DFT results

MACE-MPA-0+D3(BJ) (machine-learned potential) run on BaSrTi2O6 (Cm), +2% biaxial strain in the (001) plane (remark: without LO-TO splitting) finished: top zone-centre optical mode = 758 cm-1
DFT-PBEsol run on ZrSiC2 (P3m1) (remark: without LO-TO splitting) finished: top zone-centre optical mode = 844 cm-1
DFT (r2SCAN) run on TiMo (Pm-3m) (remark: without LO-TO splitting) finished: top zone-centre optical mode = 245 cm-1
DFT-PBE run on Ge2NBr, 2D sheet, on the lattice of Ge2NI (remark: without LO-TO splitting) finished: top zone-centre optical mode = 685 cm-1
DFT-PBE run on RuNbN2 (P4/mmm) (remark: without LO-TO splitting) finished: top zone-centre optical mode = 460 cm-1
SCAN run on PbAl2ZrO6 (P4/mmm) (remark: without LO-TO splitting) finished: top zone-centre optical mode = 826 cm-1
BLYP run on cubic WO3, -1.5% biaxial strain in the (001) plane (remark: without LO-TO splitting) finished: top zone-centre optical mode = 617 cm-1
MEAM (force field) run on B2 CoAl, at 1.5 GPa (remark: without LO-TO splitting) finished: top zone-centre optical mode = 304 cm-1
optB88-vdW run on ZrHfO4 (P-4m2) (remark: without LO-TO splitting) finished: top zone-centre optical mode = 642 cm-1
DFT-PBE run on AlAs, +0.5% biaxial strain in the (001) plane (remark: without LO-TO splitting) finished: top zone-centre optical mode = 344 cm-1 [observed: unstrained AlAs (zinc blende, F-43m): highest zone-centre phonon = 363 cm⁻¹ (Raman)]
PET-MAD-S 1.6 (machine-learned potential) run on Sn2SbI (P4/mmm) (remark: without LO-TO splitting) finished: top zone-centre optical mode = 118 cm-1
PET-OMat-S (machine-learned potential) run on PdAl2Sn2 (P-3m1) (remark: without LO-TO splitting) finished: top zone-centre optical mode = 266 cm-1